Simulation summary

* NaBC in P-6m2: PET-OMat-S (machine-learned potential) (remark: without LO-TO splitting) highest optical phonon frequency at Γ 997 cm-1
* Na2SrBr4 in C2/m: PET-OMAD-S (machine-learned potential) atomic volume 31.9 Å³/atom
* zirconium diselenide in R-3m: HSE06+D3(BJ) theoretical E_g^dir 1.847 eV [measured: ZrSe2 (P-3m1): smallest direct gap = 1.61 eV]
* Ru2GaP in P4/mmm: HSE06 (remark: doubtful: it includes the strain energy of another functional's geometry) formation energy from the elements -0.55 eV atom⁻¹
* Cd2Hg2ZnTe5 in R3m: Stillinger-Weber (force field) G_H 17.45 GPa, aggregate Young's modulus Y (VRH) 46.34 GPa, C11 73.02 GPa, C12 33.97 GPa, C13 30.13 GPa, C33 70.17 GPa
* Ba3CaTe4 in Cmmm, -1% biaxial strain in the (001) plane: r2SCAN lowest zone-centre optic mode frequency (negative when imaginary) 42.73 cm-1, mean high-frequency relative permittivity 5.538, polarization-averaged long-wavelength refractive index 2.353
* Hg2Zn3S2Te3 in R3m, on the lattice of Cd2Zn3S2Te3: r2SCAN mean nearest-neighbour distance 2.549 Å, average Hg-site bond length (4 nearest neighbors) 2.677 Å
* SrMgPtGe2 in I-4m2, +0.75% biaxial strain in the (001) plane: PBEsol atomic volume 20.3 Å³/atom
* YGa in Cmcm: PET-OMAD-S (machine-learned potential) G_H 38.08 GPa, aggregate Young's modulus Y (VRH) 95.45 GPa, Poisson's ratio (Voigt–Reuss–Hill average) 0.253, speed of sound (longitudinal, polycrystalline) 4.498 km/s, transverse acoustic velocity v_T in polycrystalline form 2.586 km/s, elastic Debye temperature θ_D 300.1 K
* chalcopyrite copper gallium sulfide in I-42d: PBEsol atomic volume 18.3 Å³/atom [measured: volume = 18.72 Å³/atom (diffraction)]
* Hf2GaC in R-3m, +1.5% uniaxial strain along [11-20]: r2SCAN unit-cell parameter c 20.71 Å, volumetric mass density 11.21 g/cc, mean nearest-neighbour distance 2.425 Å, minimum first-shell distance around Hf 2.262 Å, first-shell Hf bond distance (max.) 2.282 Å, avg. transverse strain ε_T -0.330 %
* TaAsSe in Pbcm: HISS D(E) averaged from about 0.4 eV below to about 0.4 eV above E_F 0.358 states/eV per atom